Compound; Symmetry; Functional; Result; experiment
Zr2ZnAl; Cmmm; DFT-r2SCAN; "unscreened plasma energy of free electrons 4.05 eV; least unscreened plasma energy over polarisations 2.96 eV; lowest plasmon 15.74 eV; sunlight absorbed by an opaque piece 43 %; daylight through a 10 nm film 28 %; width of hyperbolic range 0.00 eV"; -
triclinic C₁₇H₁₉ClN₂O; P-1; r2SCAN+rVV10; nearest neighbours (C–Cl) 1.74 Å; -
monoclinic C₁₂H₁₄CuN₄O₄; P2₁; r2SCAN+rVV10; "elastic constant (C44) 11.1 GPa; elastic constant (C55) 8.4 GPa; elastic constant (C66) 4.0 GPa; elastic constant (C15) 8.7 GPa; elastic constant (C25) 2.7 GPa; elastic constant (C35) 2.6 GPa"; -
triclinic C₁₂H₁₀O₄; P-1; r2SCAN+rVV10; volume 9.0 Å³/atom; -
hexagonal Yb-Pb compound Yb₂Pb; P6₃/mmc; DFT-r2SCAN; energy of formation -0.64 eV/atom; Yb2Pb (Pnma): formation enthalpy = -201 kJ/mol (300 K, direct synthesis calorimetry)
triclinic rubidium yttrium neptunium oxide Rb₂YNp₃O₁₂; P-1; r2SCAN+U; net moment 0.00 μB/atom; -
Eu2H2IBr; P4mm; r2SCAN+rVV10; energy of formation -1.46 eV/atom; -
Sr4RhI3; P2/c; r2SCAN+rVV10; "mean Bader basin volume (Sr) 22.7 Å³; mean Bader basin volume (Rh) 48.6 Å³; mean Bader basin volume (I) 53.8 Å³"; -